First-principles data

Compound  Space group  Case  Method  Work function [eV]  observed
ZrNbC2  I4_1/amd  (100) face  r2SCAN meta-GGA  3.34  -
LaMgAl  Pnma  (201) surface  r2SCAN meta-GGA  3.20  -
NbMo2Al  P4_2/mmc  (001) face, terminated at a different atomic plane  r2SCAN meta-GGA  3.86  -
AuCu3-type LaTl3  -  (111) face  r2SCAN meta-GGA  3.50  -
β-Ni3Sb  Fm-3m  (211) face, treated as non-magnetic  r2SCAN+rVV10  4.79  -
L21 AgAuZn2  -  (100) face  r2SCAN meta-GGA  4.26  -
NaAlGe  P4/nmm  (001) surface  DFT (PBE)  2.18  -
δ-Pd2Al3  -  (01-11) face  r2SCAN meta-GGA  4.42  -
MgPd2Si2  I4/mmm  (103) face  r2SCAN meta-GGA  4.40  -
cubic antiperovskite Ba3SnO  -  (211) face  DFT (PBE)  2.15  -
Cu3Au-type ZrIr3  -  (111) face  r2SCAN meta-GGA  4.70  -
columbium (Nb)  Im-3m  (110) face  r2SCAN meta-GGA  4.58  work function = 4.96 eV (single crystal, (110) face, Kelvin probe force spectroscopy)